Computed values

## BeO (beryllia) in Pbam, no. 55
DFT-r2SCAN results
volume per atom: 7.0 A^3/atom
measured: BeO (P63mc): volume 6.90 Å³/atom (diffraction)

## thortveitite-type magnesium pyroarsenate in C2/m, no. 12
DFT-HSE06 results
volume per atom: 11.8 A^3/atom
measured: volume 11.77 Å³/atom (diffraction)

## BaIrIn$_4$ in Pmma, no. 51
DFT-r2SCAN results
volume per atom: 25.6 A^3/atom
measured: volume 25.03 Å³/atom (273 K, diffraction)

## As$_2$Te$_3$ (arsenic(III) telluride) in P6$_3$mc, no. 186
rev-vdW-DF2 results
volume per atom: 28.4 A^3/atom
measured: As2Te3 (C2/m): volume 28.45 Å³/atom (diffraction)

## LiCuWSe$_4$ in I222, no. 23
r2SCAN+D4 results
volume per atom: 25.7 A^3/atom

## AgAu3Se2 in R-3m
r2SCAN+rVV10 results
volume per atom: 23.9 A^3/atom

## ScNiOsH$_6$ in F$\bar{4}$3m, no. 216
DFT-r2SCAN results
volume per atom: 7.8 A^3/atom

## RhBi$_3$ in Pnma, no. 62
r2SCAN+D4 results
volume per atom: 27.1 A^3/atom

## RbZnSb$_3$O$_6$ in P3, no. 143
DFT-r2SCAN results
volume per atom: 20.8 A^3/atom

## orthorhombic basic lanthanum carbonate in P2$_1$2$_1$2$_1$, no. 19
r2SCAN+rVV10 results
volume per atom: 11.2 A^3/atom

## PbIn2Se4 in R-3m
r2SCAN+rVV10 results
volume per atom: 26.4 A^3/atom

## LiIrBe$_2$ in Fm$\bar{3}$m, no. 225
DFT-r2SCAN results
volume per atom: 10.2 A^3/atom

## CsRb$_2$LuF$_6$ in Fm$\bar{3}$m, no. 225
DFT-r2SCAN results
volume per atom: 23.4 A^3/atom

## Rb$_7$PaTa$_6$O$_{21}$ in R3, no. 146
DFT-r2SCAN results
volume per atom: 13.8 A^3/atom

## Zr3Nb2Si3C in Pc
DFT-r2SCAN results
volume per atom: 16.4 A^3/atom

## CsHBr2 in C2/m
DFT-r2SCAN results
volume per atom: 32.8 A^3/atom

## PdSeS in Cc, no. 9
DFT-r2SCAN results
volume per atom: 19.7 A^3/atom

## Nb$_3$CAs in Cmcm, no. 63
DFT-r2SCAN results
volume per atom: 14.8 A^3/atom

## HgBeF$_4$ in I4$_1$/a, no. 88
DFT-r2SCAN results
volume per atom: 11.2 A^3/atom

## Li$_2$ZnF$_4$ in C2/m, no. 12
DFT-r2SCAN results
volume per atom: 11.3 A^3/atom

## LiMoB$_4$ in P6/mmm, no. 191
DFT-r2SCAN results
volume per atom: 8.9 A^3/atom

## ScAgCdP$_2$ in P3m1, no. 156
r2SCAN+rVV10 results
volume per atom: 19.1 A^3/atom

## NaHgPb in P$\bar{6}$m2, no. 187
DFT-r2SCAN results
volume per atom: 27.5 A^3/atom

## VO$_2$F (vanadium dioxyfluoride) in Pc, no. 7
DFT-PBEsol results
volume per atom: 12.8 A^3/atom

## W$_2$O$_3$Br$_4$ in C2/m, no. 12
r2SCAN+rVV10 results
volume per atom: 21.9 A^3/atom

## LiCu2O3 in Pmmn
DFT-r2SCAN results
volume per atom: 9.7 A^3/atom

## ScZr in Pmma
r2SCAN+rVV10 results
volume per atom: 23.6 A^3/atom

## CsCuIn$_2$S$_4$ in P$\bar{4}$m2, no. 115
r2SCAN+rVV10 results
volume per atom: 24.9 A^3/atom

## SrPtIr$_2$O$_6$ in Cmmm, no. 65
DFT-r2SCAN results
volume per atom: 12.2 A^3/atom

## Cs$_2$Na$_3$(CN$_2$)$_2$(N$_3$) in Cm, no. 8
DFT-r2SCAN results
volume per atom: 17.5 A^3/atom

## PdP$_2$ (palladium diphosphide) in I$\bar{4}$2d, no. 122
DFT-r2SCAN results
volume per atom: 16.8 A^3/atom

## PrPdZn$_4$ in P$\bar{6}$m2, no. 187
DFT-r2SCAN results
volume per atom: 17.6 A^3/atom